DFT results

Experiment gives BaSO4 (Pnma) a volume of 14.45 Å³/atom (diffraction). At the r2SCAN+rVV10 level, BaSO4 (Pnma) shows a volume of 14.2 Å³/atom.

According to r2SCAN+U, Cu3(PO4)2 (P-1) has a calculated least direct gap of 2.13 eV.

At the r²SCAN level, Cd2SiO5 (Imm2) shows a lattice thermal conductivity in its best direction at 300 K by the Boltzmann equation in r2SCAN of 1.46 W/(m K).

According to G0W0@r2SCAN, InSbSe (No. 62) has a complexity factor of the electrons by G0W0 of 2, an electron mass by G0W0, in the lightest direction of 0.14 mₑ, an electron mass by G0W0, in the heaviest direction of 0.27 mₑ, an assured complexity factor of the electrons by G0W0 of 2 and an assured density-of-states mass of the electrons by G0W0 of 0.27 mₑ.

According to HSE06, Sc2SeS2 (No. 12) has a calculated least direct gap of 2.28 eV.

At the r²SCAN level, CdZn2Te3 (No. 9) shows a static dielectric constant of 10.7.

According to r2SCAN+rVV10, MgSnP2 (No. 122) has a lattice thermal conductivity in its best direction at 300 K by the Boltzmann equation in r2SCAN of 20.27 W/(m K).

At the r2SCAN+U level, perovskite CaMoO3 shows a largest atomic moment of 1.05 μB and a lead of parallel spins over the best other order of -39 meV per magnetic atom.

According to Boltzmann equation in r2SCAN, Zn5Se4S (R3m) has a share of the lattice thermal conductivity that is tunnelling between modes at 300 K by the Boltzmann equation in r2SCAN of 1.21 %, a ratio of the best direction's lattice thermal conductivity to the worst's at 300 K by the Boltzmann equation in r2SCAN of 1.17, a lattice thermal conductivity in its worst direction at 300 K by the Boltzmann equation in r2SCAN of 13.28 W/(m K), a mean width of the phonons, as a share of their frequency, at 300 K by the Boltzmann equation in r2SCAN of 1.31 % and a mean lattice thermal conductivity at 300 K by the Boltzmann equation in r2SCAN of 14.81 W/(m K).

According to HSE06, PbZn2SnN4 (No. 31) has a formation energy of 0.27 eV/atom.

At the vdW-DF3-opt2 level, ZrSnTe4 (No. 36) shows a density of 6.36 g/cm³ and an energy above competing phases of 40 meV/atom.

According to Boltzmann equation in r2SCAN, Cu2InAlSe4 (I-4) has a ratio of the best direction's lattice thermal conductivity to the worst's at 300 K by the Boltzmann equation in r2SCAN of 1.04, a lattice thermal conductivity in its worst direction at 300 K by the Boltzmann equation in r2SCAN of 5.07 W/(m K), a mean width of the phonons, as a share of their frequency, in r2SCAN at 300 K of 2.4 % and a mean lattice thermal conductivity at 300 K by the Boltzmann equation in r2SCAN of 5.14 W/(m K).

According to r2SCAN+U, with HSE06's ε∞, alpha-NiMoO4 (No. 12) has a static dielectric constant of 9.6.

At the r²SCAN level, a (1 0 1)-oriented Cu2SiTe3 surface (No. 9) (remark: may be polar) shows a surface energy of 0.39 J/m2.

At the r2SCAN+rVV10 level, Cu3SiTe4 (I-42m) shows a formation energy of -0.12 eV/atom.

At the r2SCANh level, Rb2Mo3O10 (No. 15) shows a formation energy of -2.18 eV/atom.

According to r²SCAN, YNi4Cu8 (No. 139) has a net magnetic moment of 0.00 μB/atom.

At the HSE06 level, MgCd2Te3 (No. 44) (temperature: 300, grain: 20) shows a lattice thermal conductivity in its best direction at 300 K by the Boltzmann equation in HSE06 of 5.83 W/(m K), a mean lattice thermal conductivity with one isotope of each element at 300 K by the Boltzmann equation in HSE06 of 5.55 W/(m K), a share of the heat-carrying phonons' scattering that is by four-phonon collisions at 300 K by the Boltzmann equation in HSE06 of 19.2 %, a free path beyond which half of the heat is carried at 300 K by the Boltzmann equation in HSE06 of 193.0 nm, a lattice thermal conductivity along a at 300 K by the Boltzmann equation in HSE06 of 5.83 W/(m K) and a lattice thermal conductivity along b at 300 K by the Boltzmann equation in HSE06 of 5.08 W/(m K).

At the r²SCAN level, BiScS3 (R3c) shows a formation energy of -1.27 eV/atom.

At the r²SCAN level, Na2Zn2Si2O7 (Ama2) shows a formation energy of -2.42 eV/atom.

According to HSE06, β-Zn3As2O6 has a calculated least direct gap of 5.15 eV.

At the Boltzmann equation in r2SCAN+U level, AlCrW2O8 (No. 13) (remark: without scattering by spins) shows a ratio of the best direction's lattice thermal conductivity to the worst's at 300 K by the Boltzmann equation in r2SCAN+U of 1.24, a lattice thermal conductivity in its worst direction at 300 K by the Boltzmann equation in r2SCAN+U of 8.94 W/(m K) and a mean lattice thermal conductivity in r2SCAN+U at 300 K of 9.71 W/(m K).

In experiments on PdSe2 (Pbca), the volume is 21.20 Å³/atom (diffraction). According to optB86b-vdW, PdSe2 (Pa-3) has a volume of 20.1 Å³/atom.

At the Boltzmann equation in r2SCAN+rVV10, with Zn's mass set to 24.3 level, Zn2TeSe (R3m) (temperature: 300, grain: 20, mass of: Zn, mass: 24.3) shows a mean lattice thermal conductivity in grains of 20 nm at 300 K by the Boltzmann equation in r2SCAN, with one element's mass changed of 3.92 W/(m K).

At the AMSET without the carriers' screening of phonons (r2SCAN's bands fitted to HSE06's, with spin-orbit coupling) level, K2TiO3 (Cmcm) shows a mobility of holes at 300 K by AMSET of 3 cm²/(V s), a peak power factor with holes at 300 K by AMSET of 1.4 μW/(cm K²), a Seebeck coefficient with 10¹⁹ holes per cm³ at 300 K by AMSET of 412 μV/K, a peak figure of merit with holes at 300 K for an assumed lattice of 0.04, a mobility of holes at 300 K by AMSET along the second-best axis of 2 cm²/(V s) and a rate at which polar phonons scatter holes in the pure crystal at 300 K of 302.3 per ps.

According to Meep, on r2SCAN+rVV10, Ir2SnSb (No. 26) has a contrast of the mask's dense lines of 93.3 % and a mask's difference in best focus between two pitches of 6.5 nm.

According to spin-polarised G0W0@r2SCAN+U, Li3CrO4 (No. 31) (start: r²SCAN+U) has a margin from the conduction edge up to the lowest empty d level by G0W0 from r2SCAN+U of 0.00 eV.

At the r2SCAN+U level, KBaGdMo3O12 (No. 9) shows a formation energy of -2.57 eV/atom.

At the phonons at Γ and the response to a field (r2SCAN) level, stannite-type Cu2ZnSiTe4 shows a static permittivity, as AMSET was given it of 12.9 and a polar phonon's effective energy of 24 meV.

At the r²SCAN level, Ta2Ni3Se8 (No. 55) shows a lattice thermal conductivity in its best direction at 300 K by the Boltzmann equation in r2SCAN of 19.03 W/(m K).

In experiments on NdScO3 (perovskite, Pnma), the density is 6.122 g/cm³ (from unit-cell volume). According to r²SCAN, NdScO3 (No. 185) has a density of 5.44 g/cm³ and an energy above competing phases of 71 meV/atom.

At the r²SCAN level, LiScSeS (R3m) shows a net magnetic moment of 0.00 μB/atom.